First-principles data

monoclinic Cu<sub>3</sub>Sc<sub>2</sub>GaO<sub>6</sub> (C2/m) was studied in LDA (remark: doubtful: it includes the strain energy of another functional's geometry), where its ΔE<sub>f</sub> equals -2.26 eV atom⁻¹.
CaRu2Ge2 (I4/mmm) was studied in GGA-PBEsol, where its volumetric mass density equals 7.253 g/cm³, its average nearest-neighbor distance ⟨d<sub>NN</sub>⟩ equals 2.587 Å, its lattice constant a equals 4.225 Å, its unit-cell parameter c equals 9.939 Å and its average distance from the Ge site to its 5 nearest neighbors equals 2.458 Å.
cubic AuAgCd<sub>2</sub> (Fm-3m) was studied in vdW-DF-cx, where its elastic stiffness coefficient c<sub>44</sub> equals 66.11 GPa and its ν (Hill average) equals 0.388.
tetragonal HfTiN<sub>2</sub> (P4/mmm) was studied in GGA-PBEsol, where its electronic density of states near the Fermi level (within about 0.4 eV) equals 0.395 states/eV per atom, its VRH shear modulus G equals 182.4 GPa, its VRH Young's modulus equals 452.6 GPa, its highest Γ-point phonon frequency of the simulation cell equals 579.1 cm-1, its excess enthalpy over a mechanical mixture of Fm-3m TiN and Fm-3m HfN equals 31.05 meV atom⁻¹ and its ν (Hill average) equals 0.241.
Within GGA-PBE, TiSiC2 (P3m1) is found to have a volume of 11.9 Å^3/atom.
trigonal GaAlN<sub>2</sub> (P3m1) (+1% (11-20) biaxial strain) was studied in r²SCAN, where its harmonic mean of the directional hole effective masses equals 0.615 m_0, its strain energy per atom equals 2.777 meV atom⁻¹ and its mean in-plane normal stress in the tension-positive convention equals 4.211 GPa.
Within LDA, AuCu3-type YIn<sub>3</sub> (Pm-3m) (-4.5% (001) biaxial strain) is found to have an electronic density of states near the Fermi level (within about 0.2 eV) of 0.491 states/eV per atom, a strain energy per atom of 44.11 meV atom⁻¹ and a mean in-plane normal stress in the tension-positive convention of -6.875 GPa.
Experiment gives RbO3I (Pm-3m) a volume of 18.47 Å³/atom (diffraction). Within GGA-PBEsol, rhombohedral RbO<sub>3</sub>I (R3m) is found to have a volume of 17.9 Å^3/atom.
In the lab, ZrO2 (P42/nmc) shows a highest zone-centre phonon of 648 cm⁻¹ (tetragonal, powder, Raman spectroscopy). Within GGA-PBEsol, t-ZrO<sub>2</sub> (remark: without LO-TO splitting) is found to have an ω<sub>max</sub>(Γ) of 641 cm-1.
In experiments on LaTe (Fm-3m), the volume is 32.91 Å³/atom (diffraction). B1 LaTe was studied in GGA-PBE, where its volume equals 34.4 Å^3/atom.
Measurements on unstrained LiF (Fm-3m) find a band gap of 14.4 eV. Within GW (G0W0@LDA), cubic LiF (Fm-3m) (+1% (111) biaxial strain) is found to have a calculated direct gap E<sub>g</sub>,dir of 13.86 eV.
Within EAM (force field), α-Zr (P6<sub>3</sub>/mmc) (-1% (0001) biaxial strain) is found to have a strain energy per atom of 2.164 meV atom⁻¹ and a mean in-plane normal stress in the tension-positive convention of -1.474 GPa.
tetragonal TiH<sub>2</sub> was studied in GGA-PBEsol, where its electronic density of states near the Fermi level (within about 0.2 eV) equals 0.381 states/eV per atom, its VRH shear modulus G equals 25.85 GPa, its VRH Young's modulus equals 73.35 GPa, its elastic stiffness coefficient c<sub>11</sub> equals 235.8 GPa, its elastic stiffness coefficient c<sub>12</sub> equals 110.9 GPa and its elastic stiffness coefficient c<sub>13</sub> equals 126.6 GPa.
trigonal SiGe (P-3m1) (+2% (0001) biaxial strain) was studied in PET-OMat-S (machine-learned potential), where its strain energy per atom equals 9.602 meV atom⁻¹ and its mean in-plane normal stress in the tension-positive convention equals 3.360 GPa.
hexagonal LaScO<sub>3</sub> (P-6m2) was studied in PET-OMat-S (machine-learned potential), where its elastic stiffness coefficient c<sub>44</sub> equals 18.50 GPa, its ν (Hill average) equals 0.357, its longitudinal sound velocity v<sub>l</sub> (polycrystalline) equals 6.123 km s⁻¹, its shear sound speed (polycrystalline) equals 2.886 km s⁻¹ and its Debye temperature from elastic constants equals 363.3 K.
Within GGA-PBEsol, delafossite CuGaO<sub>2</sub> (remark: doubtful) is found to have a linear thermal expansion coefficient parallel to the c axis at 300 K of 2.145 10⁻⁶/K.
chalcopyrite-type LiPN<sub>2</sub> (under uniaxial strain of +2% in the [100] direction, other dimensions fixed) was studied in GGA-PBEsol, where its average nearest-neighbor distance ⟨d<sub>NN</sub>⟩ equals 1.762 Å, its min. Li–1NN distance equals 2.108 Å and its maximum distance from Li to its first-shell neighbors equals 2.110 Å.
Measurements on LiBaF3 (Pm-3m) at ambient pressure find an optical gap of 10.08 eV (single crystal, VUV absorption edge). Within rev-vdW-DF2, inverse perovskite LiBaF<sub>3</sub> (at a pressure of 6 GPa) is found to have a calculated direct gap E<sub>g</sub>,dir of 6.789 eV.
rhombohedral BeZnS<sub>2</sub> (R3m) was studied in PET-OMAD-S (machine-learned potential), where its elastic stiffness coefficient c<sub>44</sub> equals 39.77 GPa, its ν (Hill average) equals 0.276, its longitudinal sound velocity v<sub>l</sub> (polycrystalline) equals 6.421 km s⁻¹, its shear sound speed (polycrystalline) equals 3.573 km s⁻¹ and its Debye temperature from elastic constants equals 463.8 K.
Ti2CuAl (P3m1) was studied in PET-MAD-S 1.6 (machine-learned potential) (remark: without LO-TO splitting), where its ω<sub>max</sub>(Γ) equals 301 cm-1.
fcc La (Fm-3m) was studied in r²SCAN, where its electronic density of states near the Fermi level (within about 0.2 eV) equals 1.802 states/eV per atom, its Fermi velocity averaged over the Fermi surface equals 4.213 10⁵ m/s, its polarization-averaged intraband plasma energy equals 5.497 eV and its direction-averaged ρλ equals 7.944 10⁻¹⁶ Ω m².
MgGeO2 (R-3m) was studied in SevenNet-l3i5 (machine-learned potential), where its volume equals 11.5 Å^3/atom.
Within GGA-PBE, Al3Pb (Pm-3m) (remark: doubtful) is found to have an electronic density of states near the Fermi level (within about 0.4 eV) of 0.478 states/eV per atom.
Experiment gives ZnAl2O4 (Fd-3m) a volume of 9.44 Å³/atom (diffraction). ZnAl<sub>2</sub>O<sub>4</sub> spinel (Fd-3m) was studied in revPBE+D3(BJ), where its volume equals 9.5 Å^3/atom.